Simulation summary

According to DFT-PBE, Pb3Cd3S2Se4 in P4mm, tetragonal (+0.8% biaxial strain in the (110) plane) has an energy relative to the unstrained cell of 1.011 meV/atom and a mean in-plane stress, positive in tension of 0.882 GPa.

At the WC level, TiCo in Pm-3m, cubic shows a density of states within about 0.2 eV of the Fermi level of 1.159 states/eV per atom, a mean Fermi velocity of 3.202 10⁵ m/s, a spin polarisation near the Fermi level of 9.42 % and a largest spin moment on one atom of 0.718 μB.

When unstrained PtSb (NiAs type, P63/mmc) is measured, a = 4.13, c = 5.483 Å. According to DFT-PBE, NiAs-type PtSb (+2% biaxial strain in the (11-20) plane) has a lattice constant a of 4.264 Å, a lattice constant c of 5.648 Å, a density of 12.11 g/cm³, a mean distance to the nearest neighbour of 2.807 Å, a shortest distance from Sb to its first shell of neighbours of 2.807 Å and a longest distance from Sb to its first shell of neighbours of 2.829 Å.

Experimentally, PbTiO3 (P4mm) has a formation enthalpy of -1198.7 kJ/mol (macedonite, 298.15 K). At the PW91 level, tetragonal perovskite PbTiO3 (remark: doubtful: it includes the strain energy of another functional's geometry) shows an energy of formation of -2.34 eV/atom.

In the lab, Na2MoO4 (Fd-3m) shows a volume of 13.50 Å³/atom (298 K, diffraction). At the DFT-r2SCAN level, cubic Na2MoO4 shows a volume of 13.3 Å³/atom.

Experimentally, unstrained HgO (Imm2) has a volume of 16.13 Å³/atom (diffraction). At the DFT (LDA) level, cinnabar-type HgO (-1.5% biaxial strain in the (0001) plane) shows a volume of 15.2 Å³/atom.

At the MACE-MPA-0 (machine-learned potential) level, Sc2FeBiO6 in R3, rhombohedral shows a shear modulus (Hill average) of 57.37 GPa, a Young's modulus (Hill average) of 153.2 GPa, an elastic constant C11 of 254.1 GPa, an elastic constant C12 of 135.3 GPa, an elastic constant C13 of 104.5 GPa and an elastic constant C33 of 210.7 GPa.

According to DFT-r2SCAN, Bi2Pb2O7 in Fd-3m (remark: doubtful: the average over energy may be far from the value at the Fermi level itself, and can even change the other way) has a density of states within about 0.4 eV of the Fermi level of 0.313 states/eV per atom.

At the WC level, a 2D slab of CoNiBr4 shows a net moment of 0.83 μB/atom.

According to Stillinger-Weber (force field), CdHgS2 in P3m1, trigonal (-3.6% biaxial strain in the (10-10) plane, other dimensions held) has a lowest optical phonon at the zone centre (negative if imaginary) of 75.30 cm⁻¹.

At the HSEsol level, LaBiAl2O6 in I-42m, tetragonal shows a calculated band gap of 3.55 eV.

According to DFT-PBE, Cu2InGaO4 in P-3m1, trigonal (-2% biaxial strain in the (10-10) plane) has an energy relative to the unstrained cell of 9.479 meV/atom and a mean in-plane stress, positive in tension of -5.832 GPa.

At the DFT-PBEsol level, HfZr3S8 in P-43m shows an energy of formation of -1.42 eV/atom.

At the MACE-MPA-0 (machine-learned potential) level, TiTaNbCo9 in P4mm, tetragonal shows a volume of 12.0 Å³/atom.

According to DFT-PBE, InAlO3 in R32 has a lowest optical phonon at the zone centre (negative if imaginary) of 141.8 cm⁻¹.

According to DFT-PBE, SnWO5 in Pmn21 (-3% biaxial strain in the (001) plane, other dimensions held) has a hole mass (harmonic mean over directions) of 2.110 m_e and a mean in-plane stress, positive in tension of -13.79 GPa.

At the PET-OMAD-S (machine-learned potential) level, YInN2 in R-3m, rhombohedral shows an energy of formation of -0.88 eV/atom.

At the DFT-PBEsol level, TaV3O8 in Cmmm, orthorhombic shows a lattice constant a of 6.489 Å, a lattice constant b of 6.522 Å, a lattice constant c of 5.799 Å, a density of 6.249 g/cm³, a mean distance to the nearest neighbour of 1.935 Å and a shortest distance from Ta to its first shell of neighbours of 1.984 Å.

At the PBE0@PBE level, InGaSe2 in R3m, rhombohedral (-2.4% biaxial strain in the (0001) plane, other dimensions held) shows a calculated smallest direct gap of 1.880 eV.

According to PET-MAD-S 1.6 (machine-learned potential), YScGa2N4 in R3m (remark: without LO-TO splitting) has a top optical phonon of 675 cm-1.

At the MACE-MPA-0 (machine-learned potential) level, Na2Li2OS in R3m, rhombohedral (remark: without LO-TO splitting) shows a top optical phonon of 368 cm-1.

At the DFT-PBE level, NbAl2 in P6/mmm, hexagonal shows a volume of 16.5 Å³/atom.

According to DFT-PBE, Fe2CoNi in R-3m has a density of states within about 0.2 eV of the Fermi level of 1.179 states/eV per atom, a mean Fermi velocity of 2.506 10⁵ m/s, a spin polarisation near the Fermi level of -58.09 % and a largest spin moment on one atom of 2.419 μB.

According to PBE+D3(BJ), WMoP2I2 in P-6m2, hexagonal has a volume of 19.4 Å³/atom.

According to TPSS, WNbS2Se2 in P3m1 has a density of states within about 0.2 eV of the Fermi level of 0.481 states/eV per atom.

According to HSE06@PBE, Al4PAs2Sb in Pm (-0.75% biaxial strain in the (010) plane) has a calculated band gap of 1.55 eV.

At the GFN1-xTB (tight binding) level, SiGe7 in Cm, monoclinic (-2% biaxial strain in the (010) plane) shows a calculated band gap of 0.00 eV.

According to HSE06@PBE, LiNb2AgO6 in R32, rhombohedral (-1% uniaxial strain along [0001]) has a calculated smallest direct gap of 3.407 eV.

At the DFT-PBE level, Ru3Co2Cu in Pm, monoclinic (-3% uniaxial strain along [010]) shows a lattice constant a of 4.531 Å, a lattice constant b of 2.554 Å, a lattice constant c of 6.470 Å, a density of 10.75 g/cm³, a mean distance to the nearest neighbour of 2.526 Å and a shortest distance from Co to its first shell of neighbours of 2.495 Å.

According to DFT-PBEsol, BaCaSn2O6 in Amm2, orthorhombic has a density of 6.233 g/cm³, a mean distance to the nearest neighbour of 2.148 Å, a lattice constant a of 4.103 Å, a lattice constant b of 8.060 Å, a lattice constant c of 8.230 Å and a mean distance from the Sn site to its 5 nearest neighbours of 2.053 Å.

At the DFT-PBEsol level, In2GaAlO6 in Cm, monoclinic (-2.4% biaxial strain in the (100) plane) shows a volume of 11.4 Å³/atom.

According to DFT-PBE, InGaCuO4 in R3m, rhombohedral (-0.75% uniaxial strain along [11-20]) has a net moment of 0.14 μB/atom.